Simulation summary

CsO2Cl (Cmcm) was studied in LDA, where its volume per atom equals 20.8 Å³/atom.

Within PBEsol, Mn3ZnS2Te2 (R3m) (remark: not the ground state) is found to have a DOS within ~0.2 eV of EF of 0.401 states/eV per atom, a spin polarisation near the Fermi level of -54.34 % and a largest single-site spin moment (m_max) of 4.289 μB.

Within DD-r²SCANH+SOC, ordered Mg0.25Cd0.25Hg0.5Se (Pm) is found to have a theoretical minimum direct band gap of 1.243 eV.

Within PBEsol, ordered Mg0.5Zn0.5O (P4/nmm) (at a pressure of 4 GPa) is found to have a theoretical band-gap energy of 2.11 eV. When Mg0.5Zn0.5O (alloy, P63mc) is measured, the band gap is 4.5 eV (film).

ordered LiGa0.5Al0.5Se2 (I-42m) was studied in PBEsol+D3(BJ), where its volume per atom equals 22.1 Å³/atom.

Within PBEsol, cristobalite-type AlPO4 (I-4) (+1.5% uniaxial strain along [100]) is found to have a theoretical minimum direct band gap of 5.694 eV.

PtAu5 (C2/m) (at a pressure of 8 GPa) was studied in r2SCAN (remark: without LO-TO splitting), where its maximum zone-center phonon frequency (no LO-TO splitting) equals 174 1/cm.

ordered Al0.25In0.75P0.75Sb0.25 (Pm) (+2.4% strain along the [100] axis, no transverse cell relaxation) was studied in PET-MAD-S 1.6 (machine-learned potential), where its lowest zone-centre optic mode frequency (negative when imaginary) equals 51.21 1/cm.

Within r2SCAN, NaLi2Nb3O6 (Cm) (remark: without LO-TO splitting) is found to have a maximum zone-center phonon frequency (no LO-TO splitting) of 640 1/cm.

Within rMS-RPBEl, fcc iridium is found to have a DOS within ~0.2 eV of EF of 0.868 states/eV per atom, an average vF of 8.171 10⁵ m/s, an isotropically averaged Drude plasma energy of 10.77 eV and a ⟨ρλ⟩ (orientational average) of 3.714 10⁻¹⁶ Ω m². As measured, Ir (Fm-3m) has a product of resistivity and mean free path of 3.8 10⁻¹⁶ Ω m² (film, 295 K, by Fuchs' model, Fuchs-Sondheimer fit of resistivity against thickness).

Within LDA, K4H4TeS3 (P1) (remark: doubtful: it includes the strain energy of another functional's geometry) is found to have a formation energy of -0.71 eV/atom.

Within PET-OMat-S (machine-learned potential), TiV2Sb (Ama2) is found to have a lowest zone-centre optic mode frequency (negative when imaginary) of 103.5 1/cm.

Sn3PO4F3 (R3) was studied in r2SCAN, where its εs equals 16.0.

TiNiSi (F-43m) was studied in LDA, where its C44 equals 113.9 GPa, its Poisson's ratio (Voigt–Reuss–Hill average) equals 0.258, its polycrystalline P-wave velocity equals 7.707 km s⁻¹, its transverse sound velocity vt of the polycrystalline aggregate equals 4.400 km s⁻¹ and its ΘD (elastic) equals 609.3 K.

ordered GaTe0.5Se0.5 (Pm) was studied in LDA, where its formation energy equals -0.44 eV/atom.

Mg3BeP2N6 (P1) was studied in PBEsol, where its εs equals 9.9.

ordered CdCuAs0.75P0.25 (I4mm) (in the unit cell of Mg4Cu4As3P) was studied in HISS, where its DOS within ~0.4 eV of EF equals 0.157 states/eV per atom.

MgCd2ZnTe4 (R3m) was studied in r2SCAN, where its lowest zone-centre optic mode frequency (negative when imaginary) equals 25.40 1/cm.

NaRhS2 (P-3m1) was studied in r2SCAN, where its electron effective mass m* equals 0.40 mₑ.

Within r2SCAN, FeSi-type ruthenium monosilicide (-0.5% strain applied along the [110] axis) (remark: without LO-TO splitting) is found to have a maximum zone-center phonon frequency (no LO-TO splitting) of 449 1/cm.

Within r2SCAN, Mg2Be4SeS5 (P1) is found to have an εs of 7.4.

TiSnPtSe6 (P3m1) was studied in rVV10, where its volume per atom equals 23.9 Å³/atom.

BaSeSO6 (R3) was studied in rVV10, where its Voigt–Reuss–Hill shear modulus equals 3.49 GPa, its polycrystalline Young's modulus (Hill) equals 8.93 GPa, its C11 equals 21.63 GPa, its C12 equals 14.39 GPa, its C13 equals -2.56 GPa and its C33 equals 10.62 GPa.

RbLiHgTe2 (I-4m2) was studied in SCAN, where its volume per atom equals 31.9 Å³/atom.